trigonal In3PSb2 (space group P3m1) was studied in PBEsol, where its formation energy from the elements equals -0.07 eV atom⁻¹.
Within PBEsol, monoclinic TiMo2SnS8 (space group C2/m) is found to have a formation energy from the elements of -0.74 eV atom⁻¹.
akimotoite (magnesium metasilicate) (space group R-3) was studied in PBE0@PBE, where its calculated band-gap energy equals 8.62 eV. As measured, MgSiO3 (enstatite, Pbca) has a band gap of 8.8 eV (300 K, normal-incidence specular reflectance).
orthorhombic Pd2SnGe (space group Pmn21) (uniaxial [100] strain of -3%) was studied in PET-OMat-S (machine-learned potential), where its total energy per atom referenced to zero strain equals 2.044 meV/atom and its axial stress under uniaxial loading (tensile positive) equals -1.201 GPa.
Within GFN1-xTB (tight binding), Ga2AlAs3 (space group Imm2) (+0.8% biaxial strain in the (001) plane) (remark: without LO-TO splitting) is found to have a highest phonon wavenumber at q = 0 (without LO–TO splitting) of 319 cm^-1.
hexagonal NbFe6Pb6 (space group P6/mmm) was studied in LDA (VWN), where its density of electronic states g(E) within roughly 0.4 eV on either side of the Fermi level equals 0.954 states/eV per atom, its spin polarization P close to the Fermi level equals -38.60 % and its largest local magnetic moment (spin contribution) equals 2.357 μB.
ZrTiN2O (space group Cm) was studied in PBE (remark: doubtful: it includes the strain energy of another functional's geometry), where its formation energy from the elements equals -1.94 eV atom⁻¹.
Within BLYP, 4H-Ge (space group P63/mmc) is found to have a volume per atom of 25.7 Å3/atom. As measured, Ge (Fd-3m) has a volume of 22.63 Å³/atom (298 K, diffraction).
monoclinic HfTiGe2Si2 (space group C2) was studied in SCAN, where its calculated band-gap energy equals 0.00 eV.
tetragonal GaAl4P5 (space group I-4m2) (+1% biaxial strain in (001), no Poisson relaxation) was studied in HSE06, where its calculated smallest valence-to-conduction band gap at the same k-point equals 2.381 eV.
Within PET-OMat-S (machine-learned potential), monoclinic W3Mo2 (space group C2/m) ((001) in-plane biaxial strain of -0.8%) is found to have a volume per atom of 15.9 Å3/atom.
Within PBEsol, VMoN2 (space group P4/mmm) is found to have a total magnetic moment per atom of 0.05 μ_B/atom.
tetragonal RuFe2Pd (space group P4/mmm) was studied in WC (remark: not the ground state), where its density of electronic states g(E) within roughly 0.2 eV on either side of the Fermi level equals 1.567 states/eV per atom, its spin polarization P close to the Fermi level equals -26.59 % and its largest local magnetic moment (spin contribution) equals 2.776 μB.
monoclinic Y6ScInN8 (space group C2/m) was studied in PET-MAD-S 1.6 (machine-learned potential), where its wavenumber of the lowest-lying optical phonon at the Brillouin zone centre (negative if imaginary) equals 91.37 cm^-1.
Within PBE+U, Li3V2SbO6 (space group C2/m) is found to have a largest local magnetic moment (spin contribution) of 1.842 μB.
IrCu2Al3 (space group Fmm2) (at 1.5 GPa) was studied in r2SCAN, where its density of electronic states g(E) within roughly 0.2 eV on either side of the Fermi level equals 0.301 states/eV per atom.
monoclinic FePtNi2 (space group P2/m) was studied in PBEsol, where its formation energy from the elements equals -0.08 eV atom⁻¹.
Within PBE, tetragonal Ba2AlTaO6 (barium aluminum tantalate) (space group P4/mmm) is found to have a volume per atom of 13.2 Å3/atom.
Within PBE, cubic TiMoCr2 (space group Fm-3m) is found to have a density of electronic states g(E) within roughly 0.2 eV on either side of the Fermi level of 1.015 states/eV per atom and an average electron speed at the Fermi level of 4.164 10⁵ m/s.
Within r2SCAN, PbSiGe2 (space group P-4m2) (on the lattice of SnSiGe2) is found to have a density of electronic states g(E) within roughly 0.2 eV on either side of the Fermi level of 0.042 states/eV per atom.
Within LDA+U, rhombohedral ZnSnO3 (zinc metastannate) (space group R32) (2.5 GPa) is found to have a volume per atom of 10.9 Å3/atom.
Within PBE, NiAs-type titanium(II) sulfide (uniaxial [0001] strain of -1%) is found to have a density of electronic states g(E) within roughly 0.2 eV on either side of the Fermi level of 0.652 states/eV per atom, an average electron speed at the Fermi level of 2.736 10⁵ m/s, a total energy per atom referenced to zero strain of 1.182 meV/atom and an axial stress under uniaxial loading (tensile positive) of -2.287 GPa.
Within PBEsol0, tetragonal Sc2InAlN4 (space group P4/mmm) is found to have a calculated band-gap energy of 2.62 eV.
Within PBE, monoclinic Ga2PAs (space group C2) is found to have a calculated smallest valence-to-conduction band gap at the same k-point of 0.823 eV. As measured, GaP0.5As0.5 (alloy, F-43m) has a smallest direct gap of 2.04 eV (polycrystal, 1e+17 carriers per cm³, 300 K, electroreflectance).
monoclinic Ti2V2CN (space group C2/m) was studied in LDA (remark: doubtful: it includes the strain energy of another functional's geometry), where its formation energy from the elements equals -1.02 eV atom⁻¹.
rhombohedral InPbTe (space group R-3m) (6 GPa) was studied in rev-vdW-DF2, where its density of electronic states g(E) within roughly 0.2 eV on either side of the Fermi level equals 0.370 states/eV per atom.
Within r2SCAN, cubic VFe2Al (space group Fm-3m) ((110) in-plane biaxial strain of +2%) is found to have a volume per atom of 11.6 Å3/atom.
Within PBE, orthorhombic Sr2TiPbO6 (space group Amm2) (12 GPa) is found to have a calculated band-gap energy of 1.18 eV.
Ta2WMoSi8 (space group Cmm2) was studied in r2SCAN, where its density of electronic states g(E) within roughly 0.4 eV on either side of the Fermi level equals 0.230 states/eV per atom.
tetragonal Sr2VNbO6 (space group P4/mmm) ((001) in-plane biaxial strain of -2.25%) was studied in PBE, where its out-of-plane strain normal to (001) equals 1.383 %.
Within LDA, ZrTiSn2Se8 (space group P2/m) is found to have a formation energy from the elements of -0.77 eV atom⁻¹.
1T-palladium diselenide (3 GPa) was studied in PBEsol, where its a equals 3.725 Å, its c-axis length equals 4.632 Å, its mass density equals 7.887 g cm⁻³, its avg. NN distance r_NN equals 2.503 Å and its average nearest-neighbor distance at the 3-coordinate Se site equals 2.503 Å. In experiments on PdSe2 (distorted pyrite-type orthorhombic, Pbca) at ambient pressure, the density is 6.77 g/cm³.